First-principles data

According to PBEsol, Ca2TiMn2O8 (C2/m) has a crystallographic density D_x of 4.029 g/cm3, a mean nearest-neighbour (NN) spacing of 1.948 angstrom, an a of 10.99 angstrom, a cell parameter along the b axis of 5.815 angstrom, a length of lattice vector c of 5.008 angstrom and an angle β between the conventional lattice vectors a and c of 109.6 deg.

According to r²SCAN, HfZrTi2NbN5 (Imm2) has a crystallographic density D_x of 8.162 g/cm3, a mean nearest-neighbour (NN) spacing of 2.178 angstrom, an a of 3.121 angstrom, a cell parameter along the b axis of 4.422 angstrom, a length of lattice vector c of 15.58 angstrom and an average nearest-neighbor distance around Ti (CN = 6) of 2.195 angstrom.

According to PBEsol, La2TaNbO8 (P2) has a crystallographic density D_x of 6.957 g/cm3, a mean nearest-neighbour (NN) spacing of 2.000 angstrom, an a of 5.289 angstrom, a cell parameter along the b axis of 5.663 angstrom, a length of lattice vector c of 5.455 angstrom and an angle β between the conventional lattice vectors a and c of 96.79 deg.

According to PBE, Ba4Zr2TiNbO12 (I4/mmm) has a crystallographic density D_x of 6.152 g/cm3, a mean nearest-neighbour (NN) spacing of 2.221 angstrom, an a of 8.303 angstrom, a length of lattice vector c of 8.336 angstrom, an average nearest-neighbor distance around Ti (CN = 6) of 2.052 angstrom and an average nearest-neighbor distance around Nb (CN = 6) of 2.035 angstrom.

According to PBEsol, Sn3PtSe7S (Cm) has a crystallographic density D_x of 6.201 g/cm3, a mean nearest-neighbour (NN) spacing of 2.555 angstrom, an a of 12.92 angstrom, a cell parameter along the b axis of 7.544 angstrom, a length of lattice vector c of 7.536 angstrom and an angle β between the conventional lattice vectors a and c of 124.1 deg.

According to PBE+D3(BJ), BeBrCl (Ima2) has a crystallographic density D_x of 2.818 g/cm3, a mean nearest-neighbour (NN) spacing of 2.080 angstrom, an a of 5.337 angstrom, a cell parameter along the b axis of 5.428 angstrom, a length of lattice vector c of 10.12 angstrom and an average nearest-neighbor distance around Cl (CN = 2) of 2.026 angstrom.

According to PBE, NaLiC2 (Imm2) has a crystallographic density D_x of 1.444 g/cm3, a mean nearest-neighbour (NN) spacing of 1.822 angstrom, an average nearest-neighbor distance around Li (CN = 7) of 2.630 angstrom and an average nearest-neighbor distance around Na (CN = 7) of 2.579 angstrom.

According to PBE, YZrCo6B4 (P6/mmm) has a crystallographic density D_x of 7.529 g/cm3, a mean nearest-neighbour (NN) spacing of 2.196 angstrom, an a of 4.920 angstrom, a length of lattice vector c of 6.070 angstrom, an average nearest-neighbor distance around Y (CN = 20) of 2.899 angstrom and an average nearest-neighbor distance around Zr (CN = 20) of 2.881 angstrom.

At the r²SCAN level, PdSn4 (Ccce) shows a crystallographic density D_x of 7.984 g/cm3, a mean nearest-neighbour (NN) spacing of 2.804 angstrom, an a of 6.483 angstrom, a cell parameter along the b axis of 11.59 angstrom, a length of lattice vector c of 6.434 angstrom and an average nearest-neighbor distance around Pd (CN = 8) of 2.806 angstrom. Experimentally, it has a = 6.441 Å (298 K, Bond X-ray diffractometry, on the paper's own axes).

At the r²SCAN level, Sn3Si3Ge2 (P1) shows a crystallographic density D_x of 5.123 g/cm3, a mean nearest-neighbour (NN) spacing of 2.494 angstrom, an a of 6.214 angstrom, a cell parameter along the b axis of 6.276 angstrom, a length of lattice vector c of 6.279 angstrom and an average nearest-neighbor distance around Ge (CN = 4) of 2.577 angstrom.

At the PBEsol level, Sn3Pb5S2Se2Te4 (P1) shows a crystallographic density D_x of 7.533 g/cm3, a mean nearest-neighbour (NN) spacing of 2.980 angstrom, an a of 7.548 angstrom, a cell parameter along the b axis of 8.717 angstrom, a length of lattice vector c of 8.719 angstrom and an average nearest-neighbor distance around Pb (CN = 6) of 3.096 angstrom.

According to PBE+D3(BJ), BaSrO20 (P422) has a crystallographic density D_x of 3.026 g/cm3, a mean nearest-neighbour (NN) spacing of 1.400 angstrom, an a of 5.729 angstrom, a length of lattice vector c of 9.111 angstrom, an average nearest-neighbor distance around Ba (CN = 8) of 2.776 angstrom and an average nearest-neighbor distance around Sr (CN = 8) of 2.625 angstrom.